Calculated properties

| formula | space group | theory | bulk modulus [GPa] | lab value |
|---|---|---|---|---|
| LaZnPO | R-3m | HSE03 | 97 | - |
| lutetium indium bismuth oxide Lu2InBiO6 | R3 | DFT (PBEsol) | 146 | - |
| Nb4Rh | R-3m | MACE-MPA-0 (machine-learned potential) | 232 | - |
| TaMo8 intermetallic | I4/mmm | EAM (force field) | 255 | - |
| Ba2ZrGeO6 | Fm-3m | PET-OMAD-S (machine-learned potential) | 162 | - |
| tantalum vanadium germanide Ta2V3Ge | R-3m | DFT (PBEsol) | 206 | - |
| SrBaNI | P-3m1 | vdW-DF-cx | 48 | - |
| calcium ruthenium copper silicide CaRuCuSi2 | I-4m2 | MACE-MPA-0 (machine-learned potential) | 107 | - |
| Ga5AlAs4Sb2 | Pmm2 | MACE-MPA-0 (machine-learned potential) | 56 | - |
| SrCuGa | P4/nmm | MACE-MPA-0 (machine-learned potential) | 19 | - |
| ZnCdH2O2F2 | Pm | DFT (PBEsol) | 98 | - |
| Sn7S3Se4 | R3m | PET-OMAD-S (machine-learned potential) | 55 | - |
| Al3PAs2 | P3m1 | GFN1-xTB (tight binding) | 68 | - |
| TaPtGa | F-43m | DFT (PBEsol) | 193 | - |
| Bi2Sb2S3Se3 | R3m | PET-OMAD-S+D3(BJ) (machine-learned potential) | 43 | - |
| GaAl4As4Sb | Imm2 | PET-MAD-S 1.6+D3(BJ) (machine-learned potential) | 65 | - |
| sodium thallium iodide NaTlI2 | R3m | DFT (PBEsol) | 17 | - |
| BaCu2TiTe3Se | P1 | DFT (PBEsol) | 34 | - |
| CaCuPtSi2 | I-4m2 | MACE-MPA-0 (machine-learned potential) | 102 | - |
| beryllium zinc tin arsenide BeZnSn2As4 | I-42m | MACE-MPA-0 (machine-learned potential) | 64 | - |
| WRh2Al3 | P4/mmm | PET-MAD-S 1.6 (machine-learned potential) | 191 | - |
| Ti3Zn6Si2Ge | C2/m | DFT (PBEsol) | 127 | - |
| Ca2ZnAuN | P4/mmm | HSE06 hybrid DFT | 65 | - |
| zinc blende indium phosphide | - | AFQMC | 77 | bulk modulus 71 GPa (from measured elastic constants) |